Simulation summary

Task: estimate the PBEsol result for a (010) film of BeZnSe2 (about 8 Å thick ({110} on the underlying cubic axes), with Te for the outermost Se).
Answer: calculated bandgap energy 1.3 eV

Task: estimate the HSE06 result for Tl2ReCl2Br4 in C2/m (remark: not the ground state).
Answer: calculated bandgap energy 2.3 eV

Task: estimate the PBEsol result for the (1 1 0) facet of niobium monoxide (NbO) in Pm-3m (film 3.9 angstroms in thickness).
Answer: calculated bandgap energy 0.0 eV
In the lab, bulk NbO (NaCl type, Pm-3m) shows a band gap of 0 eV (a metal, no gap).

Q: What does rev-vdW-DF2 give for TiS in I41md?
A: The calculated bandgap energy is 0.0 eV.

Task: estimate the HSE06 result for Ru2In3Pb in Fmmm.
Answer: calculated bandgap energy 0.0 eV

Q: What does HISS give for MgBe2Te3 in Cc?
A: The calculated bandgap energy is 3.0 eV.

Task: estimate the HSE06@PBE result for In2TaNbO8 in P2.
Answer: calculated bandgap energy 5.3 eV

Q: What does HSE06 give for a (010) film of Hf3Pd2NiGaAl2 (about 12 Å thick ({10-10} on the underlying hexagonal axes))?
A: The calculated bandgap energy is 0.0 eV.

Q: What does HSE06+D3 give for a nanosheet of Pt2S3Se in P21/m (N = 2 layers)?
A: The calculated bandgap energy is 1.5 eV.

Task: estimate the r2SCAN result for InAl3P4(0 1 0) surface in Cm (film 7.9 angstroms in thickness).
Answer: calculated bandgap energy 2.3 eV

Task: estimate the r2SCAN result for Li4SrBi2(11-20) surface in R-3m (film 9.5 angstroms in thickness).
Answer: calculated bandgap energy 1.1 eV

Task: estimate the PBEsol result for a (110)-oriented slab of TiAuZn2 (about 9 Å thick, with cadmium in place of the outermost zinc).
Answer: calculated bandgap energy 0.0 eV

Task: estimate the HSE06 result for Pd8CuGe2(0 0 1) surface in Immm (film 11.5 angstroms in thickness).
Answer: calculated bandgap energy 0.0 eV

Task: estimate the HSEsol+SOC result for Ti6Bi2P(10-10) surface in P-62m (film 6.3 angstroms in thickness).
Answer: calculated bandgap energy 0.0 eV

Q: What does HSE06 give for the (010) surface of Mg3Au2Zn4 in C2/m (6.4 Å film)?
A: The calculated bandgap energy is 0.0 eV.

Task: estimate the LDA result for SrSn2Te3(0 1 0) surface in C2/m (film 20.5 angstroms in thickness) (remark: doubtful: the gap is so narrow that the bands may be crossed or inverted).
Answer: calculated bandgap energy 0.1 eV

Task: estimate the HSE06 result for a nanosheet of BiAsSe3 in R3m (1 layer thick).
Answer: calculated bandgap energy 1.3 eV

Q: What does PBEsol give for Sr2Sb2O2S3 in C2/m?
A: The calculated bandgap energy is 1.0 eV.
Experimentally, Sr2Sb2O2S3 (P21/c) has a band gap of 2.44 eV (powder, diffuse reflectance).

Q: What does r2SCAN give for LaGaN2 in P3121?
A: The calculated bandgap energy is 3.0 eV.

Q: What does HISS give for LaPt2Ge(1 0 0) surface in Pnma (film 3.8 angstroms in thickness)?
A: The calculated bandgap energy is 0.0 eV.

Task: estimate the HSE06 result for the (100) surface of PtPdZn4 in C2/m (4.1 Å film).
Answer: calculated bandgap energy 0.0 eV

Task: estimate the HSE06 result for Ru5AuGa6(0 0 1) surface in Immm (film 12.7 angstroms in thickness).
Answer: calculated bandgap energy 0.0 eV

Q: What does HSE06 give for HfTiNi2Si2 in P-4m2?
A: The calculated bandgap energy is 1.0 eV.

Q: What does HSE06 give for the (11-20) surface of InAl2NAs2 in P3m1 (5.8 Å film)?
A: The calculated bandgap energy is 1.5 eV.

Task: estimate the WC result for the (110) surface of AlNbO4 in C2/c (8.6 Å film).
Answer: calculated bandgap energy 2.1 eV

Task: estimate the r2SCAN+rVV10 result for the (100) surface of CaZn3Ga in I4mm (4.2 Å film).
Answer: calculated bandgap energy 0.0 eV

Task: estimate the HSE06 result for YPd5Al2 in I4/mmm.
Answer: calculated bandgap energy 0.0 eV

Task: estimate the HSE06 result for MgCd4S5 in R3m.
Answer: calculated bandgap energy 2.4 eV

Task: estimate the HSE06 result for MgIn2ZnSn2 in Ibam.
Answer: calculated bandgap energy 0.0 eV

Task: estimate the PBEsol result for LaYCo2(0 1 0) surface in Amm2 (film 6.0 angstroms in thickness).
Answer: calculated bandgap energy 0.0 eV

Task: estimate the HSE03 result for ZrNb2Mo2(0 0 1) surface in Cmcm (film 4.7 angstroms in thickness).
Answer: calculated bandgap energy 0.0 eV

Task: estimate the r2SCAN result for Ti3Ir(1 1 0) surface in Fm-3m (film 6.6 angstroms in thickness).
Answer: calculated bandgap energy 0.0 eV
When bulk Ti3Ir (Pm-3n) is measured, the band gap is 0 eV (a metal, no gap).